Calculated properties

PBE+D3 predicts that BiSbSeTe2 (space group Cm) (remark: doubtful: the gap is so narrow that the bands may be crossed or inverted) has a computed energy band gap of 0.11 eV.
LDA predicts that Pb3SSeTe (space group P3m1, trigonal) has a computed smallest valence-to-conduction band gap at the same k-point of 0.446 eV.
r²SCAN gives Lu2Ge2O5 (space group P-3m1) (at 2 GPa) a computed smallest valence-to-conduction band gap at the same k-point of 1.157 eV.
r²SCAN gives Cu$_2$ZnTiSe$_4$ (space group I-42m) an enthalpy of formation of -0.72 eV per atom.
PBEsol gives SnGeSi$_2$O$_8$ (space group Pmmm) ((001) biaxial strain, ε$_∥$ = +3%, ε$_⊥$ = 0) a m$_h$* (harmonic average over directions) of 1.491 m_0, an E(ε) − E(0) of 33.88 meV atom⁻¹ and a mean in-plane stress (negative in compression) of 18.43 GPa.
PBE gives AgNi$_2$Al (space group F-43m) a D(E) averaged from about 0.2 eV below to about 0.2 eV above E$_F$ of 0.615 states/eV per atom and an average v$_F$ of 5.344 10⁵ m/s.
PET-OMAD-S (machine-learned potential) predicts that GeSi3 (space group P-6m2) (+1.5% biaxial strain in the (11-20) plane) has an E(ε) − E(0) of 5.154 meV atom⁻¹ and a mean in-plane stress (negative in compression) of 2.628 GPa.
PBEsol predicts that GeSiO$_4$ (space group P321) has a V/N of 16.9 Å³/atom.
PET-OMAD-S (machine-learned potential) gives ZrNb2RuSi4 (space group Pm) (remark: without LO-TO splitting) a highest phonon wavenumber at q = 0 (without LO–TO splitting) of 421 cm^-1.
PBE predicts that PbFe$_2$ZrO$_6$ (space group R3) (uniaxial [0001] strain of +1%) (remark: doubtful) has a m$_h$* (harmonic average over directions) of 1.786 m_0.
AM05+U predicts that Si$_3$TiO$_8$ (space group Cmmm) has a V/N of 9.7 Å³/atom.
PBEsol predicts that Al$_5$In$_3$P$_2$As$_2$Sb$_4$ (space group Cm) ((010) plane strained biaxially by +1.6%) has a lattice constant a of 14.21 Å, a lattice parameter b of 8.329 Å, a unit-cell edge length c of 10.30 Å, a theoretical density of 4.433 g/cm3, an average nearest-neighbor distance ⟨d$_{NN}$⟩ of 2.534 Å and a shortest In–neighbor distance in the first coordination shell of 2.572 Å.
SCAN gives antiperovskite Sc$_3$InB a D(E) averaged from about 0.2 eV below to about 0.2 eV above E$_F$ of 0.795 states/eV per atom.
r²SCAN predicts that Hf$_3$TiNb$_2$N$_6$ (space group C2/m) (uniaxial [001] strain of -3%) has a V/N of 10.8 Å³/atom.
PET-OMAD-S (machine-learned potential) gives CdZnAsI (space group R3m) ((0001) plane strained biaxially by -2%) an E(ε) − E(0) of 7.935 meV atom⁻¹ and a mean in-plane stress (negative in compression) of -2.193 GPa.
r²SCAN gives β-Si$_3$N$_4$ (space group P6$_3$/m) (pressure: 15 GPa) a lattice constant a of 7.465 Å, a unit-cell edge length c of 2.858 Å, a theoretical density of 3.378 g/cm3, an average nearest-neighbor distance ⟨d$_{NN}$⟩ of 1.702 Å, a shortest Si–neighbor distance in the first coordination shell of 1.700 Å and a longest Si–neighbour distance in the first coordination sphere of 1.706 Å. Experiment gives Si3N4 (β, P63/m) at ambient pressure a = 7.608, c = 2.91 Å and a density of 3.1 g/cm³ (ceramic, hot-pressed).
PBEsol+D3 predicts that berndtite (SnS$_2$) (space group P-3m1) has a V/N of 21.7 Å³/atom.
PET-OMat-S (machine-learned potential) gives In$_2$Cu$_3$Sn$_2$ (space group C2/m) (remark: doubtful) a bulk elastic modulus of 64 GPa.
GW (G0W0 from PBE) gives hexagonal ZnSe (uniaxial [0001] strain of +1%) a computed smallest valence-to-conduction band gap at the same k-point of 2.378 eV. Experimentally, unstrained ZnSe (wurtzite, P63mc) has a band gap of 2.8 eV.
PET-OMat-S (machine-learned potential) predicts that Ge$_2$Si$_3$ (space group R3m) has an enthalpy of formation of 0.02 eV per atom.
PBEsol gives Ti4MgZnS8 (space group F-43m) a D(E) averaged from about 0.4 eV below to about 0.4 eV above E$_F$ of 0.661 states/eV per atom.
MACE-MPA-0 (machine-learned potential) predicts that wurtzite BeO (space group P63mc) has an elastic stiffness constant C$_{44}$ of 101.1 GPa. Measurements on it find a C44 of 147.7 GPa (single crystal, 300 K).
PBEsol predicts that MgZn$_3$O$_4$ (space group Amm2) (uniaxial [100] strain of -1%) has a m$_e$* of 0.22 m_0.
HSE06@PBE gives AlBN$_2$ (space group P-62m) a computed energy band gap of 3.91 eV.